DFT results

When a neutral Al vacancy (next to 1 N) in Ga4Al3N3P4 (Cm) (42-atom cell) is calculated with r2SCAN+D4, the calculated electronic gap between occupied and empty levels is 0.000 eV.
We ran HSE on the (010) monoclinic Cu2HgIn2S5 surface (Cm) (5.9 Å film) and found that its calculated band-gap energy is 0.5 eV.
When rhombohedral SnBi2PbO6 (R3) is calculated with PBEsol0, the calculated band-gap energy is 3.6 eV.
When a Ge dopant on an As site (Ge(As)) in orthorhombic Sr5Si2As (Fmmm) (1 in 4) is calculated with GGA-PBEsol, the N(E) within ~0.4 eV of E_F is 0.400 states/eV per atom.
When the (001) surface of tetragonal indium(III) phosphide (InP) (P42/mnm) (14.6 Å film) is calculated with HISS, the CBM depth below vacuum is 4.0 eV. Experimentally, InP (F-43m) has an electron affinity of 4.4 eV (300 K).
When a thin film exposing the (010) face of MgCd4Se5 (about 9 Å thick ({110} on the underlying cubic axes), with S for the outermost Se) is calculated with r²SCAN, the valence band maximum below the vacuum level is 6.2 eV.
When the (10-10) hexagonal UPtAl surface (P-62m) (5.9 Å film) is calculated with PBEsol+SOC, the calculated band-gap energy is 0.0 eV. In the lab, bulk UPtAl (P-62m) shows a band gap of 0 eV (a metal, no gap).
We ran GGA-PBEsol on the (001) surface of BaCuSn2 (Cmcm) (9.2 Å film) and found that its specific surface energy is 0.8 J/m2.
We ran r²SCAN on a neutral missing F atom (v(F)) in cubic lutetium trifluoride (LuF3) (Pm-3m) (32-atom cell, Lu-rich) and found that its formation energy E_f is 1.2 eV.
We ran r²SCAN on orthorhombic vanadium(V) oxide (V2O5) (Fdd2) and found that its unit-cell parameter a is 10.14 angstrom, its lattice parameter b is 19.97 angstrom and its lattice parameter c is 5.527 angstrom.
We ran r²SCAN on neutral antisite Ge on the N sublattice (Ge(N)) (site 2 of 2) in trigonal Zr8Ge2C3N3 (P-3m1) (48-atom cell) and found that its N(E) within ~0.4 eV of E_F is 0.292 states/eV per atom.
When the (10-11) hexagonal titanium diboride surface (8.1 Å film) is calculated with r²SCAN, the N(E) within ~0.2 eV of E_F is 0.220 states/eV per atom.
When neutral antisite Al on the Zn sublattice (Al(Zn)) (site 2 of 3) in tetragonal Ba2Zn4AlSn3 (P-4m2) (30-atom cell) is calculated with r²SCAN, the N(E) within ~0.4 eV of E_F is 0.265 states/eV per atom.
We ran PET-MAD-S 1.6 (machine-learned potential) on the (010) monoclinic Ba2N2F surface (C2/c) (6.2 Å film) and found that its specific surface energy is 0.6 J/m2.
We ran r²SCAN on a Pt dopant on an Ir site (Pt(Ir)) in A15 Cr3Ir (1 in 8) and found that its energy of substitution is 0.3 eV.
We ran HSE on an As dopant on an O site (As(O)) in tetragonal magnesium selenate (MgSeO4) (I-4) (1 in 16) and found that its unit-cell parameter a is 5.455 angstrom, its lattice parameter c is 8.020 angstrom, its mean shortest interatomic distance from the doping site is 2.411 angstrom and its relative change in volume per atom is 3.174 %.